First-principles data

## Sc3Al (Pm-3m), (111) surface, 10.1 Å film
PBEsol results
workfunction: 3.8 eV

## TiCu, slab cut parallel to the (100) plane, about 8 Å thick, with silver in place of the outermost copper
vdW-DF-cx results
workfunction: 3.4 eV

## TiSiO4 (C2), Ta substituting for Ti, 1 in 6
SCAN results
total spin magnetic moment of the cell: 1 μ_B
maximum atom-resolved spin moment: 0.214 μ_B

## cubic TaC
LAK results
electronic DOS in a window of about ±0.4 eV centered on the Fermi energy: 0.289 states/eV per atom

## face-centered cubic Co (110), film thickness 5.0 Å
r2SCAN+rVV10 results
total magnetic moment per atom: 1.9 Bohr magnetons per atom

## RbLi2H3 (P-3m1), (11-20) surface, 10.0 Å film
PBE results
remark: doubtful: the cells may differ in a second way, such as a distortion that only some of them made, so their differences needn't come from the stated change
theoretical lowest direct bandgap: 2.122 eV

## Ca2MgPtPd (100) (#44), film thickness 6.5 Å
SevenNet-l3i5 (machine-learned potential) results
surface energy σ: 0.8 J m⁻²

## ordered W0.75Mo0.25Te2 (#25), neutral vacant W site (VW) (site 2 of 3), 24-site supercell
rev-vdW-DF2 results
average outward movement of the atoms coordinating the defect site: -0.078 Å
max. displacement of host atoms: 0.266 Å

## SrAlSnH (#156), substitutional Si on the Sn site (SiSn), 1-in-9 replacement
LDA results
remark: doubtful: it includes the strain energy of another functional's geometry
substitution energy E_sub: 0.2 eV

## RuNi (#123)
PBE results
length of lattice vector a: 2.595 Å
length of lattice vector c: 3.673 Å
calculated density: 10.72 g/cc
average nearest-neighbor distance ⟨d_NN⟩: 2.595 Å
smallest interatomic separation: 2.595 Å

## Co3S4 (#141), neutral vacant S site (VS), supercell size: 28 atoms, chemical potential limit: Co-rich
PBE results
defect formation energy: 1.7 eV

## Pb3Se2Te (100) (#71), film thickness 4.5 Å
MACE-MPA-0 (machine-learned potential) results
surface energy σ: 0.2 J m⁻²

## ordered GeS0.5Se0.5 (#26), freestanding sheet, N = 2 layers
HSE06@PBE results
theoretical lowest direct bandgap: 1.890 eV
experiment: bulk GeS0.5Se0.5 (alloy, Pnma): smallest direct gap = 1.38 eV (polarised absorption and photoreflectance)

## SrSbSe3 (#148)
PBE+D3(BJ) results
cell volume per atom: 31 A^3/atom

## La2O3 (#191), substitutional F on the O site (FO), 1-in-18 replacement
LDA results
remark: doubtful: it includes the strain energy of another functional's geometry
substitution energy E_sub: -0.4 eV

## AlBP2 (#12), substitutional S on the P site (SP) (next to 1 Al, 2 B and 1 P), 1-in-24 replacement
SevenNet-l3i5 (machine-learned potential) results
remark: doubtful: it includes the strain energy of another functional's geometry
substitution energy E_sub: 0.5 eV